Computed values

ordered WVS2.5Te1.5 in Cm, (100) in-plane biaxial strain of +2.4%, no out-of-plane cell relaxation by PBE+D3(BJ) -> density of states within about 0.4 eV of the Fermi energy 0.446 states/eV per atom, strain energy 13.43 meV per atom, direction-averaged in-plane stress σ_ip (positive for tension) 4.568 GPa
LiCuVO4 (lithium copper vanadate) in Imma by DFT (PBE) -> magnetization M 0.1 μB per atom [experiment: saturation moment per atom = 0.1643 μB (single crystal, in a saturating field, along c, 1.3 K, pulsed-field magnetisation)]
rock-salt TiN in Fm-3m by PW91 -> density of states within about 0.2 eV of the Fermi energy 0.425 states/eV per atom, average v_F 7.014 10⁵ m/s
rhombohedral aluminum carbide in R-3m, (0001) in-plane biaxial strain of +3%, no out-of-plane cell relaxation by HSE06 hybrid DFT -> calculated minimum direct band gap 2.799 eV